{"compound": "CoSb2F12", "space_group": "P-1", "system": "sheet, 1 layer", "method": "r2SCAN+rVV10", "calculated band gap [eV]": 1.98}
{"compound": "Pb₇Se₆Te(001)", "space_group": "#12", "system": "t_film = 9.6 Å", "method": "PBEsol", "calculated band gap [eV]": 0.85}
{"compound": "NiCuZnAl", "space_group": "P4mm", "system": "(110) surface, 6.1 Å film", "method": "r2SCAN-L", "calculated band gap [eV]": 0.00}
{"compound": "Sc2ZnAl2", "space_group": "P4/mbm", "system": "(100) surface, 6.5 Å film", "method": "PBEsol", "calculated band gap [eV]": 0.00}
{"compound": "Ta3In", "space_group": "P4/mmm", "system": "(110) surface, 9.6 Å film", "method": "r²SCAN", "calculated band gap [eV]": 0.00}
{"compound": "VMn2Ga", "space_group": "Fm-3m", "system": "(110) surface, 4.1 Å film", "method": "LDA+SOC", "remark": "doubtful", "calculated band gap [eV]": 0.00}
{"compound": "CaP₃ (calcium triphosphide)", "system": "(110) surface slab, about 11 Å thick, with arsenic in place of the outermost phosphorus", "method": "HSE06", "calculated band gap [eV]": 0.00}
{"compound": "Sr2IrAuIn4", "space_group": "Amm2", "system": "(010) surface, 4.5 Å film", "method": "HSE06", "calculated band gap [eV]": 0.00}
{"compound": "La₂CuCoGe₄", "space_group": "#6", "method": "HSE06", "calculated band gap [eV]": 0.00}
{"compound": "Cs₂SnCl₆ (cesium hexachlorostannate(IV))", "space_group": "#164", "method": "HISS", "calculated band gap [eV]": 4.80, "experimental value": "Cs2SnCl6 (vacancy-ordered double perovskite, Fm-3m): band gap 3.9 eV"}
{"compound": "RbKZn2P2", "space_group": "P-3m1", "method": "HSE06", "calculated band gap [eV]": 1.50}
{"compound": "ZrB₂ (zirconium boride)", "system": "(10-11) surface slab, about 13 Å thick, with tantalum in place of the outermost zirconium", "method": "HSE06", "calculated band gap [eV]": 0.00}
{"compound": "Ti3Co2Cu", "system": "(110) film, about 8 Å thick, with Rh for the outermost Co", "method": "r²SCAN", "calculated band gap [eV]": 0.00}
{"compound": "MoCuAl₄", "space_group": "#123", "method": "r²SCAN", "calculated band gap [eV]": 0.00}
{"compound": "NiSb₂ (nickel diantimonide)", "space_group": "#205", "system": "(001) face, t_film = 12.4 Å", "method": "r2SCAN+rVV10", "calculated band gap [eV]": 0.00}
{"compound": "IrNiCuAl", "system": "(110) surface slab, thickness: approx. 8 Å", "method": "HSE06", "calculated band gap [eV]": 0.00}
{"compound": "InGaN₂(010)", "space_group": "#26", "system": "t_film = 11.6 Å", "method": "HSE12", "calculated band gap [eV]": 1.86, "experimental value": "In0.5Ga0.5N (alloy, wurtzite, P63mc): band gap 1.75 eV (film, 295 K, optical absorption)"}
{"compound": "NbRuCo", "space_group": "P63/mmc", "system": "(11-20) surface, 8.4 Å film", "method": "HISS", "calculated band gap [eV]": 0.00}
{"compound": "Ti₃In₂", "system": "(10-11) surface slab, ~8 Å thick ({411} of the parent cubic lattice)", "method": "PBEsol", "calculated band gap [eV]": 0.00}
{"compound": "VPd₃", "space_group": "#194", "method": "HISS", "calculated band gap [eV]": 0.00}
{"compound": "InAl₄BP₆", "space_group": "#8", "method": "HSE06", "calculated band gap [eV]": 1.58}
{"compound": "CsHSe", "system": "(100) surface slab, approximately 10 Å thick, indexed in the unit cell of the ordered structure", "method": "PBEsol", "calculated band gap [eV]": 2.61}
{"compound": "Au₅Zn₂Ga₂", "space_group": "#12", "method": "HSEsol", "calculated band gap [eV]": 0.00}
{"compound": "PdNi4", "space_group": "I4/mmm", "system": "(110) surface, 9.0 Å film", "method": "r²SCAN", "calculated band gap [eV]": 0.00}
{"compound": "CaPb₂SnTe₄", "space_group": "#10", "method": "HSE06", "calculated band gap [eV]": 0.91}
{"compound": "CsIBr", "space_group": "#8", "method": "CAM-B3LYP", "remark": "doubtful: the step to a band edge, which was taken from another method's bands, may not hold here", "calculated band gap [eV]": 5.39}
{"compound": "ScCuSe₂", "space_group": "#156", "method": "r²SCAN", "calculated band gap [eV]": 0.86}
{"compound": "InGa3As2P2", "space_group": "Pmm2", "method": "OFR2", "calculated band gap [eV]": 0.84}
{"compound": "Ti₂TaGe₂(100)", "space_group": "#127", "system": "t_film = 13.5 Å", "method": "HSE03+SOC", "calculated band gap [eV]": 0.00}
{"compound": "LiO", "space_group": "C2/m", "method": "TPSS", "calculated band gap [eV]": 2.86, "experimental value": "LiO (P63/mmc): optical gap 3.0 eV (powder, 295 K, UV/Vis diffuse reflectance)"}
{"compound": "CuGa₂Te₄(101)", "space_group": "#121", "system": "t_film = 10.3 Å", "method": "HSE06", "calculated band gap [eV]": 0.00}
{"compound": "Sr₄IrAu(101)", "space_group": "#123", "system": "t_film = 4.2 Å", "method": "PBEsol", "calculated band gap [eV]": 0.00}